Lattice constant a: calculated and measured

ThNCl (P4/nmm): calculated: HSE06 4.079 Å; r2SCAN 4.089 Å | expt.: 4.097 Å; 4.095 Å (X-ray diffraction)
K2HgSnTe4 (I-42m): calculated: PBEsol 8.542 Å; r2SCAN 8.71 Å | expt.: 8.58 Å (tetragonal, single crystal)
K2TaCl6 (Fm-3m): calculated: r2SCAN 9.87 Å; PBEsol 9.765 Å; LDA 9.5 Å | expt.: 9.979 Å (cubic K2PtCl6-type, 300 K, powder XRD); 9.978 Å (single crystal, 298 K, single-crystal X-ray diffraction); 9.993 Å (293 K, diffraction)
delafossite CuInO2: calculated: LDA 3.272 Å; HSE06 3.31 Å; PBE0 3.309 Å; PBE 3.36 Å; r2SCAN 3.311 Å | expt.: 3.29 Å (3-layer polytype, powder); 3.292 Å (delafossite)
LuAlO3 (P63/mmc): calculated: PBE 3.385 Å; r2SCAN 3.376 Å; PBEsol 3.369 Å | expt.: 3.614 Å
cubic K2MnF6: calculated: r2SCAN 8.118 Å; PBEsol 8.139 Å | expt.: 8.22 Å (powder, experimental value quoted from Hoppe and Hofmann); 8.28 Å (cubic, K2PtCl6 type, X-ray diffraction)
GdCo12B6 (R-3m): calculated: PBE+U 9.392 Å | expt.: 9.454 Å (SrNi12B6 type, 298 K)
Tb3FeGaS7 (P63): calculated: PBE 9.646 Å | expt.: 9.633 Å (powder XRD)